Computed values

According to PBEsol, KAuCl4 (C2/c) has a calculated smallest direct gap of 2.002 eV.
According to PET-OMAD-S (machine-learned potential), triclinic copper silver gallium selenide (CuAgGa2Se4) (P1, No. 1) has a transverse speed of sound in a polycrystal of 1.833 km/s and an elastic Debye temperature of 215.5 K.
At the PBEsol+DMFT level, SrMoO3 (Imma) (+1.5% uniaxial strain along [001], other dimensions held) shows a calculated band gap of 0.00 eV.
According to MS2, cubic Zr-Ni-Ag-Sn compound Zr4Ni5Ag3Sn4 (P-43m, No. 215) has a density of states within about 0.4 eV of the Fermi level of 0.357 states/eV per atom.
At the SOGGA11 level, orthorhombic Cr-Os-Al compound CrOs3Al2 (Cmmm, No. 65) shows a calculated band gap of 0.00 eV.
According to r2SCAN, tetragonal Fe-Sn-Al compound FeSnAl (I4mm, No. 107) has a bulk modulus of 125 GPa.
According to r2SCAN, Ta2Nb3 (I4/mmm) has a formation energy of 0.00 eV/atom.
At the SevenNet-0 (machine-learned potential) level, trigonal Cd3Se2Te (P3m1, No. 156) shows a formation energy of -0.57 eV/atom.
At the LDA level, LaGa2 (P6/mmm) (-2% uniaxial strain along [1-100]) shows a volume of 22.3 Å³/atom. Measurements on unstrained LaGa2 (P6/mmm) find a volume of 23.71 Å³/atom (diffraction).
At the HSE12s level, trigonal iridium silicide (Ir3Si2) (P-3m1, No. 164) (under biaxial strain of +2% in the (0001) plane, other dimensions fixed) shows a density of states within about 0.2 eV of the Fermi level of 0.179 states/eV per atom.
According to r2SCAN, hexagonal hafnium zirconium platinum antimonide (Hf3Zr3PtSb2) (P-62m, No. 189) (-1% (0001) biaxial strain) has a density of states within about 0.2 eV of the Fermi level of 0.614 states/eV per atom, an energy relative to the unstrained cell of 3.484 meV/atom and a mean in-plane stress, positive in tension of -2.428 GPa.
According to vdW-DF-C09, cubic Pd-Au compound PdAu (Fd-3m, No. 227) (remark: doubtful: the k-mesh, or the interpolation on it, may be too coarse) has a density of states within about 0.4 eV of the Fermi level of 0.819 states/eV per atom.
At the PET-OMat-S (machine-learned potential) level, tetragonal Fe-Rh-Ni compound FeRhNi2 (P4/mmm, No. 123) shows a bulk modulus of 173 GPa.
According to HSE06, cubic Mn3Si (trimanganese silicide) (Pm-3n, No. 223) (at 4 GPa) has a density of states within about 0.2 eV of the Fermi level of 0.401 states/eV per atom, a spin polarisation near the Fermi level of -50.96 % and a largest spin moment on one atom of 3.971 μB. Experiment gives Mn3Si (DO3, Fm-3m) at ambient pressure an ordered moment of 1.7 μB (for Mn, B site, neutron diffraction).
At the PBEsol+DMFT level, orthorhombic manganese aluminum silicide (Mn3Al2Si) (Cmmm, No. 65) shows a largest lasting moment of a d shell in the paramagnet of 2.232 μB and a largest instantaneous moment of a d shell of 2.749 μB.
According to r2SCAN, tetragonal nickel indium antimonide (Ni6InSb) (P4/mmm, No. 123) has a lattice constant a of 3.690 Å, a lattice constant c of 7.377 Å, a density of 9.735 g/cm³ and a mean distance to the nearest neighbour of 2.593 Å.
At the WC level, tetragonal Zr-In-Ga-Sn compound Zr8In4GaSn3 (I4/mmm, No. 139) (remark: doubtful) shows a density of states within about 0.4 eV of the Fermi level of 0.627 states/eV per atom.
At the MACE-MPA-0 (machine-learned potential) level, rhombohedral cadmium lead telluride (Cd4PbTe5) (R-3m, No. 166) shows a volume of 30.2 Å³/atom.
At the rev-vdW-DF2 level, trigonal Ti2Sn3S2Se8 (P3m1, No. 156) shows a formation energy of -0.67 eV/atom.
At the r2SCAN+rVV10 level, monoclinic Si4H8N2S2 (C2/c, No. 15) (under biaxial strain of -3% in the (100) plane, other dimensions fixed) shows a mean electron effective mass of 1.38 m_e.
According to HSE06+D3, monoclinic C28H16N2 (C2/c, No. 15) (at 1.5 GPa) has a volume of 9.4 Å³/atom. In the lab, C28H16N2 (C2/c) at ambient pressure shows a volume of 10.38 Å³/atom (190 K, diffraction).
At the r2SCAN level, chalcopyrite ZnGeAs2 (I-42d) (at 1 GPa) shows a calculated band gap of 0.67 eV. Experimentally, ZnGeAs2 (chalcopyrite, I-42d) at ambient pressure has a band gap of 1.15 eV (at Γ).
At the r2SCAN level, monoclinic SiO2 (silica) (C2/m, No. 12) shows a volume of 18.9 Å³/atom. When SiO2 (C2/m) is measured, the volume is 18.37 Å³/atom (diffraction).
According to PBEsol, rhombohedral potassium bismuth niobium oxide (KBi2NbO6) (R3, No. 146) has a median energy of the optical transitions of 5.519 eV.